Calculated properties

We ran PBEsol on tetragonal Mo₂N ((001) in-plane biaxial strain of -1.2%) and found that its volume is 12 Å³ per atom. In the lab, unstrained Mo2N (I41/amd) shows a volume of 11.76 Å³/atom (diffraction).
We ran PBE on cubic NbN and found that its density of states within about 0.2 eV of the Fermi level is 0.501 states/eV per atom, its shear modulus (Hill average) is 124.3 GPa, its Young's modulus (Hill average) is 328.8 GPa, its elastic constant C11 is 643.4 GPa, its elastic constant C12 is 141.2 GPa and its elastic constant C44 is 74.41 GPa. In experiments on it, the shear modulus is 165 GPa (Voigt average of elastic constants measured by neutron scattering), the Young's modulus is 360 GPa (cubic, 298 K), the C11 is 608 GPa (295 K, neutron scattering), the C12 is 134 GPa (295 K, neutron scattering) and the C44 is 117 GPa (295 K, neutron scattering).
We ran PBE on trigonal HgMn₃Te₄ (P3̄m1) and found that its formation energy is -0.1 eV per atom.
We ran PBEsol on cubic Os₂FeSn (Fm3̄m) and found that its lowest optical phonon at the zone centre (negative if imaginary) is 136.7 cm⁻¹.
We ran revPBE on rutile HfO₂ (remark: doubtful: it includes the strain energy of another functional's geometry) and found that its formation energy is -3.3 eV per atom. When HfO2 (monoclinic, P21/c) is measured, the formation enthalpy is -1145 kJ/mol.
When SiPdGe (P4/nmm) is calculated with PBE, the formation energy is -0.1 eV per atom.
We ran r2SCAN on orthorhombic HfZrTi₂O₈ (Pmmm) ((001) in-plane biaxial strain of -1%) and found that its calculated band gap is 2.3 eV.
We ran MACE-MPA-0 (machine-learned potential) on rhombohedral Ba₂OS (R3̄m) and found that its volume is 27 Å³ per atom.
When BaTiGe (P4/nmm) is calculated with r2SCAN, the volume is 33 Å³ per atom.
We ran PBE on tetragonal HgSn₄S₅ (I4/mmm) and found that its density of states within about 0.2 eV of the Fermi level is 0.225 states/eV per atom.
We ran Stillinger-Weber (force field) on tetragonal Zn₂CdHgS₄ (P4̄2m) and found that its volume is 22 Å³ per atom.
We ran PBE on LiAuO (Fddd) (at 5 GPa) and found that its lattice constant a is 7.599 Å, its lattice constant b is 8.188 Å, its lattice constant c is 9.632 Å, its density is 9.749 g/cm³, its mean distance to the nearest neighbour is 1.988 Å and its shortest distance from Au to its first shell of neighbours is 2.088 Å.
We ran LDA on ZrGeSi4N8 (Pm) and found that its electron effective mass is 0.78 electron masses.
We ran LAK on cubic La₂FeAlO₆ (Fm3̄m) (remark: doubtful: the cell isn't fully relaxed) and found that its largest spin moment on one atom is 4.142 μB.
When CaCeCuO4 (Aem2) (+0.5% biaxial strain in the (001) plane) is calculated with LDA, the volume is 12 Å³ per atom.
We ran PBEsol on alpha-Ti (-2.4% (0001) biaxial strain, out-of-plane dimension fixed) and found that its density of states within about 0.2 eV of the Fermi level is 1.066 states/eV per atom and its mean Fermi velocity is 2.737 10⁵ m/s.
We ran PBEsol on orthorhombic Ti₂WGe₆ (C222) ((001) in-plane biaxial strain of -3%) and found that its density of states within about 0.2 eV of the Fermi level is 0.311 states/eV per atom, its energy relative to the unstrained cell is 33.48 meV/atom and its mean in-plane stress, positive in tension is -12.42 GPa.
When tetragonal AlB₃N₄ (P4̄m2) ((110) in-plane biaxial strain of -1.5%) is calculated with SCAN, the calculated band gap is 3.8 eV.
We ran PBEsol on monoclinic MgZn₅O₆ (Cm) ((001) in-plane biaxial strain of -2.25%) and found that its volume is 12 Å³ per atom.
When orthorhombic SnSiO₄ (Cmmm) ((001) in-plane biaxial strain of -0.5%) is calculated with PBEsol, the volume is 10 Å³ per atom.
We ran PBEsol on orthorhombic WPO₅ (Pnma) ([010] axis strained uniaxially by -1%) and found that its longest distance from O to its first shell of neighbours is 1.857 Å and its mean transverse strain is 0.356 %.
We ran PBEsol on orthorhombic TiWN₂ (Pmm2) and found that its volume is 10 Å³ per atom.
When α-Zr (P63/mmc) is calculated with PBEsol, the density of states within about 0.2 eV of the Fermi level is 1.028 states/eV per atom, the mean Fermi velocity is 2.881 10⁵ m/s, the Drude plasma energy (mean over directions) is 4.126 eV, the Drude plasma energy (in the basal plane) is 3.961 eV, the Drude plasma energy (along c) is 4.438 eV and the resistivity times mean free path, ρλ (mean over directions) is 12.59 10⁻¹⁶ Ω m².
When Ge2SnSiO8 (Pm) (-0.5% biaxial strain in the (001) plane) is calculated with PBE, the calculated band gap is 1.8 eV.
We ran LDA on trigonal YInAl₂O₆ (P3̄m1) and found that its hole mass (harmonic mean over directions) is 1.637 m_e.
We ran mBJ on monoclinic MgZnO₂ (Cm) (pressurized to 12 GPa) and found that its electron effective mass is 0.41 electron masses.
We ran PBEsol on hexagonal ZrTaN₂ (P6̄) and found that its volume is 12 Å³ per atom.
We ran HSE06 on orthorhombic Mg₂SnSiN₄ (Ama2) (remark: doubtful: it includes the strain energy of another functional's geometry) and found that its energy relative to the I-4 order is 67.72 meV/atom.
We ran optB88-vdW on hexagonal NiFe (P6̄m2) and found that its magnetic moment is 1.6 μB per atom. As measured, Fe0.5Ni0.5 (alloy, Fm-3m) has a saturation moment per atom of 1.69 μB (experimental value quoted from Swartzendruber et al.).
We ran PBEsol on tetragonal LiNaTa₂O₆ (P4/mmm) and found that its volume is 12 Å³ per atom.
When orthorhombic V₂HfMoO₈ (Cmmm) is calculated with PBE, the volume is 11 Å³ per atom.
We ran LDA on a 2D sheet of Cs₂Se and found that its ionization energy is 2.4 eV.